RPBE gives Ru2PtNi in C2/m a D(E) averaged from about 0.2 eV below to about 0.2 eV above E_F of 1.503 states/eV per atom and a Fermi-surface average of v_F of 2.987 10⁵ m/s. PBE predicts that Co3ZnC in Pm-3m has a magnetization M of 0.21 μB/atom. PBE0@PBE predicts that Mg3Zn5O8 in Cm (-1% uniaxial strain along [100]) has a theoretical E_g (direct) of 4.104 eV. r2SCAN predicts that AsGaSe2Te in Cm, monoclinic (remark: doubtful: it includes the strain energy of another functional's geometry) has a heat of formation of -0.23 eV atom⁻¹. PBE predicts that rock-salt GaN in Fm-3m has a B_0 of 211 GPa. Measurements on it find a bulk modulus of 208 GPa (rock salt, high-pressure phase, bulk sample, high-pressure X-ray diffraction). PBEsol gives a 2D slab of PbSnI6 (+2.4% biaxial strain in its plane) an IP of 6.27 eV. PBE gives GaP (remark: without LO-TO splitting) a highest Γ-point phonon frequency of 343 cm⁻¹. Measurements on it find a highest zone-centre phonon of 365 cm⁻¹ (zincblende, quoted experimental phonon frequency). LDA predicts that Ga3AlO6 in Cm, monoclinic (+2% uniaxial strain along [001]) has a V/N of 10.1 Å³ per atom. PBEsol gives InGaSe3 in C2/m, monoclinic a V/N of 24.4 Å³ per atom. PBEsol gives Pb2FeNbO6 in P4/mmm, tetragonal (+1.5% shear strain between [001] and [100]) a theoretical electronic band gap of 0.00 eV. Experiment gives unstrained PbFe0.5Nb0.5O3 (perovskite, Cm) a band gap of 2.55 eV (powder, UV-Vis spectroscopy). CHGNet 0.3.0 (machine-learned potential) predicts that diamond-cubic Ge in Fd-3m (remark: without LO-TO splitting) has a highest Γ-point phonon frequency of 157 cm⁻¹. In the lab, Ge (Fd-3m) shows a highest zone-centre phonon of 300 cm⁻¹ (at room temperature, by Raman spectroscopy, on intrinsic Ge). PBEsol predicts that Y2Zr2O7 in Fd-3m, cubic (-2.4% biaxial strain in the (001) plane, other dimensions held) has an electron effective mass m* of 0.71 m0. PET-OMat-S (machine-learned potential) predicts that In2Ga2Sb3As in R3m, rhombohedral has a c44 of 20.21 GPa, a Poisson's ratio from the Hill-averaged bulk and shear moduli of 0.270, an empirical Vickers hardness estimate of 3.460 GPa, a longitudinal wave speed c_L in a polycrystal of 3.695 km/s, a polycrystalline transverse sound velocity of 2.074 km/s and a Debye temperature from elastic wave velocities of 217.5 K. PBE predicts that IrCo3GeSi3 in R3, rhombohedral (at 5 GPa) (remark: without LO-TO splitting) has a highest Γ-point phonon frequency of 406 cm⁻¹. PBE0 gives half-Heusler LuNiSb in F-43m a theoretical electronic band gap of 1.05 eV. rigid-ion Morse (force field) gives SnSi2O6 in C2, monoclinic (+2% uniaxial strain along [001]) (remark: doubtful: it relaxed to a cell whose proportions differ from the given one's by over 8%) a V/N of 15.1 Å³ per atom. PBE predicts that Zn2HfSnO6 in P21/c, monoclinic (+1.5% biaxial strain in the (010) plane) has a theoretical electronic band gap of 2.27 eV. HSE06@PBE predicts that CdZnC4N4S4 in I-4, tetragonal (+2.4% biaxial strain in the (001) plane) has a theoretical E_g (direct) of 4.973 eV. r²SCAN+SOC gives Ta2WMoC4 in Amm2, orthorhombic (-1.5% biaxial strain in the (010) plane) a D(E) averaged from about 0.2 eV below to about 0.2 eV above E_F of 0.599 states/eV per atom. PBEsol gives YbZn2Sb2 in P-3m1 a V/N of 24.3 Å³ per atom. rev-vdW-DF2 gives ScGe2SbTe5 in P3m1, trigonal (-3% biaxial strain in the (0001) plane) a relative change in the (0001) interplanar spacing of 2.422 %. PBEsol predicts that Hf3SnC2 in P-3m1, trigonal has a D(E) averaged from about 0.4 eV below to about 0.4 eV above E_F of 0.732 states/eV per atom. LDA predicts that Al4Te2SeS in Pm, monoclinic (+1% biaxial strain in the (100) plane) has a theoretical E_g (direct) of 1.386 eV. PBE predicts that Sn2PtTe6 in P-3m1, trigonal (remark: doubtful: it includes the strain energy of another functional's geometry) has a heat of formation of -0.16 eV atom⁻¹. GFN1-xTB (tight binding) predicts that WSSe in P3m1, trigonal has a theoretical E_g (direct) of 1.545 eV. When WSSe (alloy, P63/mmc) is measured, the optical gap is 1.77 eV (1 layer, micro-photoluminescence peak). r2SCAN predicts that Mg2CoB2O6 in Pnnm, orthorhombic has a magnetization M of 0.27 μB/atom. rev-vdW-DF2 gives SnPb4SSe4 in I4mm, tetragonal (+1% uniaxial strain along [100]) a lattice constant c of 30.48 Å, a crystal density of 7.554 g/cc, an avg. NN distance r_NN of 3.017 Å, a shortest center-to-vertex distance in the Pb coordination polyhedron of 2.976 Å, a longest Pb bond length in the first coordination shell of 3.143 Å and a mean transverse strain ε_trans of -0.368 %. PBE predicts that Al5InN6 in P31m (-1.5% biaxial strain in the (0001) plane) has an E_strained − E_unstrained of 6.660 meV per atom and a half-trace of the in-plane stress tensor (compression negative) of -6.389 GPa. PBE predicts that Ga2AlPAs2 in P3m1, trigonal (-2.4% uniaxial strain along [0001]) has a cell parameter a of 4.023 Å, a lattice constant c of 9.565 Å, a crystal density of 4.301 g/cc, an avg. NN distance r_NN of 2.416 Å, a shortest center-to-vertex distance in the As coordination polyhedron of 2.450 Å and a longest As bond length in the first coordination shell of 2.458 Å. PBE+U gives Li2VF6 in P42/mnm, tetragonal a V/N of 11.0 Å³ per atom. SevenNet-l3i5 (machine-learned potential) predicts that V6AlAs in Pm-3, cubic has a longitudinal wave speed c_L in a polycrystal of 6.028 km/s, a polycrystalline transverse sound velocity of 2.719 km/s and a Debye temperature from elastic wave velocities of 381.6 K. PET-MAD-S 1.6 (machine-learned potential) predicts that Hf3NbTi2C6 in C2/m, monoclinic has a Hill-averaged shear modulus G_H of 178.7 GPa, a Hill Young's modulus E_H of 427.1 GPa, a Poisson's ratio from the Hill-averaged bulk and shear moduli of 0.195, a longitudinal wave speed c_L in a polycrystal of 7.016 km/s, a polycrystalline transverse sound velocity of 4.318 km/s and a Debye temperature from elastic wave velocities of 628.5 K.